Simulation summary

crystal	symmetry	case	theory	remark	result	experimental value
Ag3MnO3	P42/mnm	-	PBE+U	-	mean atomic volume 14.5 Å^3/atom	-
tetragonal YNbO₂S₂	No. 115	-	PBE	-	lattice constant a 4.074 Å; cell length c 6.088 Å; mass per unit volume 4.566 g cm⁻³; mean nearest-neighbor separation 2.335 Å	-
monoclinic InAlO₃	No. 12	[001] axis strained uniaxially by +1.5%	PBEsol	-	computed minimum direct band gap 2.558 eV	-
hexagonal ZnS	-	(0001)-plane biaxial strain: +2%	PBE	-	lowest zone-center optical phonon frequency (negative if imaginary) 68.18 cm^-1; average electronic part of the relative permittivity 5.869	unstrained ZnS (phase not stated): electronic permittivity = 5.13
trigonal Ag₂ZnSiS₄	No. 164	-	PBE+D3(BJ)	-	DOS near EF (about ±0.2 eV) 0.401 states/eV per atom	-
zinc-blende CdS	-	-	PBE	-	mean atomic volume 26.0 Å^3/atom	volume = 24.81 Å³/atom (diffraction)
tetragonal LaNi₄As₂	No. 136	-	PBE	-	E_form -0.58 eV atom⁻¹	-
hexagonal SnC	No. 194	-	MACE-MPA-0 (machine-learned potential)	doubtful: it relaxed to a cell whose proportions differ from the given one's by over 8%	shear modulus (VRH average) 49.45 GPa; aggregate Young's modulus Y (VRH) 133.1 GPa; second-order elastic constant C11 256.6 GPa; second-order elastic constant C12 183.5 GPa; second-order elastic constant C13 92.46 GPa; second-order elastic constant C33 151.1 GPa	-
tetragonal RbCuTiN₂	No. 115	(110) in-plane biaxial strain of +1.6%, no out-of-plane cell relaxation	PBEsol	-	mean nearest-neighbor separation 2.208 Å; shortest Ti–neighbor distance in the first coordination shell 2.020 Å; longest Ti–neighbour distance in the first coordination sphere 2.020 Å	-
hexagonal TaPbSe₂	No. 187	-	PBE	-	lowest zone-center optical phonon frequency (negative if imaginary) 20.50 cm^-1	-
trigonal Li₆TiMn₂F₁₈	No. 164	-	PBE+U	-	magnetic moment 0.22 μ_B/atom	-
Ta2VC3	I4/mmm	+1.5% biaxial strain in the (001) plane, other dimensions held	PBEsol	-	DOS near EF (about ±0.2 eV) 0.435 states/eV per atom; E_strain 12.30 meV/atom; mean in-plane stress σ∥ (positive = tensile) 12.12 GPa	-
tetragonal MgAlCH	No. 123	+1.5% uniaxial deformation along [110], cell otherwise fixed	r²SCAN	-	computed electronic band gap 0.00 eV	-
melilite-type Ba₂MgGe₂O₇	-	-	rigid-ion Morse (force field)	-	mean atomic volume 16.9 Å^3/atom	-
trigonal Y₂O₃	No. 164	at the lattice parameters of La₂O₃	PBE0	-	computed minimum direct band gap 5.723 eV	unstrained Y2O3 (Ia-3): band gap = 5.7 eV
trigonal Sn₂CSi	No. 156	-	PBEsol	-	E_form 0.50 eV atom⁻¹	-
rhombohedral GeBi₂Te₄	No. 160	(0001)-plane biaxial strain: +3%	optB88-vdW	-	E_strain 11.04 meV/atom; mean in-plane stress σ∥ (positive = tensile) 1.649 GPa	-
HfTiN2	P4/mmm	at 10 GPa	PBE	-	DOS near EF (about ±0.2 eV) 0.377 states/eV per atom; average vF 7.905 10⁵ m/s	-
In3AlO6	R3	-1.6% biaxial strain in the (0001) plane	PET-OMat-S (machine-learned potential)	-	E_strain 6.862 meV/atom; mean in-plane stress σ∥ (positive = tensile) -5.657 GPa	-
orthorhombic FeCoNi₂	No. 25	(010)-plane biaxial strain: +2.4%	PET-OMat-S (machine-learned potential)	-	mean atomic volume 11.2 Å^3/atom	-
monoclinic Co₂GeSi	No. 11	-	LDA	-	DOS near EF (about ±0.2 eV) 0.694 states/eV per atom; spin polarisation near the Fermi level -5.01 %; largest on-site spin moment 0.069 μ_B	-
tetragonal CsKMgSe₂	No. 115	-	r²SCAN	-	E_form -1.02 eV atom⁻¹	-
orthorhombic KCoO₂	No. 67	(110)-plane biaxial strain: -2%	PBEsol	doubtful	directional harmonic mean hole mass ⟨1/mh*⟩⁻¹ 1.000 m_0	-
Mo5Si3	P63/mcm	-	PET-OMat-S (machine-learned potential)	-	mean atomic volume 14.6 Å^3/atom	Mo5Si3 (I4/mcm): volume = 14.17 Å³/atom (diffraction)
VReS₄	-	two-dimensional structure, ε_biax = +2% in plane	BLYP	-	computed minimum direct band gap 1.160 eV	-
monoclinic Ag₂SrSnS₄	No. 12	-	LDA	doubtful	DOS near EF (about ±0.2 eV) 0.306 states/eV per atom	-
trigonal Mg₃Sb₂	-	(101̄0)-plane biaxial strain: -2%	PBEsol	-	E_strain 4.849 meV/atom; mean in-plane stress σ∥ (positive = tensile) -1.494 GPa	-
hexagonal CaLuNH₂	No. 187	-	LDA	doubtful: it includes the strain energy of another functional's geometry	E_form -0.50 eV atom⁻¹	-
hexagonal Sc₂BiAlO₆	No. 187	-	HSE06	-	computed electronic band gap 2.93 eV	-
trigonal MgSnAs₂	No. 156	-	SevenNet-l3i5 (machine-learned potential)	-	mean atomic volume 28.5 Å^3/atom	-
MgSe	P63mc	-	r2SCAN+D4	-	mean atomic volume 26.0 Å^3/atom	-
VSnS4	Imma	-	PBEsol	-	magnetic moment 0.13 μ_B/atom	-